First-principles data

orthorhombic Cs2MgSn3Se8 (space group No. 19) was studied in MS2, where its atomic volume equals 35.3 Å³/atom. Measurements on it find a volume of 33.29 Å³/atom (293 K, diffraction). monoclinic ZrS3 (space group No. 11) was studied in PBE+D3, where its atomic volume equals 20.3 Å³/atom. Within PBE0, calcite (CaCO3) is found to have an atomic volume of 12.4 Å³/atom. As measured, it has a volume of 12.26 Å³/atom (diffraction). Within vdW-DF2, monoclinic RhSi (space group No. 14) is found to have an atomic volume of 14.9 Å³/atom. In experiments on it, the volume is 13.04 Å³/atom (diffraction).